Simulation summary

BiSb$_{3}$S$_{6}$ (P2$_{1}$/m) | r2SCAN+rVV10 | volume: 25.0 Å3/atom
lithium hexafluoroniobate (LiNbF$_{6}$) (R$\bar{3}$) | r²SCAN | volume: 13.3 Å3/atom
Sr2ZnSbP (Cmc21) | r2SCAN+rVV10 | volume: 28.8 Å3/atom
chalcopyrite-type BeSiP$_{2}$ | r²SCAN | volume: 16.7 Å3/atom
MgNb$_{2}$O$_{4}$ (Pbcm) | r²SCAN | volume: 11.3 Å3/atom
AgPdF$_{3}$ (P2$_{1}$/m) | r²SCAN | volume: 14.1 Å3/atom
BaCoF$_{6}$ (C2/m) | r2SCAN+U | volume: 13.6 Å3/atom
barium orthothiosilicate (Ba$_{2}$SiS$_{4}$) (P2$_{1}$/m) | r2SCAN+rVV10 | volume: 26.6 Å3/atom
Bi4Cu3V2O14 (P-1) | r²SCAN | volume: 13.4 Å3/atom; vs experimental value: volume = 13.40 Å³/atom (293 K, diffraction)
Li$_{5}$Ni$_{3}$N$_{3}$ (P$\bar{6}$2m) | r²SCAN | volume: 11.4 Å3/atom
AgCr$_{2}$Se$_{4}$ (Fd$\bar{3}$m) | r²SCAN | volume: 21.7 Å3/atom
RbNa2SmI6 (R3) | r2SCAN+rVV10 | volume: 42.0 Å3/atom
rock-salt gallium mononitride (Fm$\bar{3}$m) | r²SCAN | volume: 9.4 Å3/atom; vs experimental value: GaN (P63mc): volume = 11.52 Å³/atom (diffraction)
dilead trioxide (Pb$_{2}$O$_{3}$) (R$\bar{3}$) | r2SCAN+rVV10 | volume: 16.9 Å3/atom; vs experimental value: Pb2O3 (P21/c): volume = 15.28 Å³/atom (diffraction)
SrTaO$_{3}$ (P4/mbm) | r²SCAN | volume: 13.1 Å3/atom
ReO3-type uranic oxide | r²SCAN | volume: 17.7 Å3/atom; vs experimental value: volume = 18.06 Å³/atom (diffraction)
Ba2NiTe4O10Cl2 (P-1) | r2SCAN+U | volume: 18.6 Å3/atom
sodium nickel carbonophosphate (Na$_{3}$Ni(CO$_{3}$)(PO$_{4}$)) (P2$_{1}$/m) | r2SCAN+U | volume: 11.4 Å3/atom; vs experimental value: volume = 11.46 Å³/atom (300 K, diffraction)
La$_{2}$BiInO$_{7}$ (Imma) | r²SCAN | volume: 14.8 Å3/atom
MnGa$_{2}$TeSe$_{3}$ (P1) | r2SCAN+rVV10 | volume: 26.2 Å3/atom
Na$_{5}$Co$_{2}$S$_{4}$Br (I4mm) | r²SCAN | volume: 21.4 Å3/atom
CaAu$_{2}$F$_{8}$ (I422) | r²SCAN | volume: 15.1 Å3/atom
C$_{10}$H$_{26}$O$_{6}$P$_{2}$Sn (P$\bar{1}$) | r2SCAN+rVV10 | volume: 9.0 Å3/atom; vs experimental value: volume = 9.46 Å³/atom (150 K, diffraction)
CaCdGe (P-62m) | r²SCAN | volume: 23.0 Å3/atom
stillwellite-type strontium boroarsenate | r²SCAN | volume: 12.5 Å3/atom
AgZr2(PO4)3 (R-3c) | r²SCAN | volume: 14.4 Å3/atom
BaCoOS (Cmcm) | r²SCAN | volume: 19.2 Å3/atom
CaY$_{2}$Si$_{2}$S$_{8}$ (Cc) | r²SCAN | volume: 22.4 Å3/atom
Sr$_{2}$RhTaO$_{6}$ (I4/m) | r²SCAN | volume: 12.5 Å3/atom
Ba$_{2}$ZnSi$_{2}$O$_{7}$ (C2/c) | r²SCAN | volume: 14.9 Å3/atom; vs experimental value: volume = 14.81 Å³/atom (293 K, diffraction)
CsNi$_{2}$F$_{6}$ (Fd$\bar{3}$m) | r2SCAN+U | volume: 14.6 Å3/atom
Ag$_{3}$Zn$_{4}$F$_{12}$ (Im$\bar{3}$) | r²SCAN | volume: 12.9 Å3/atom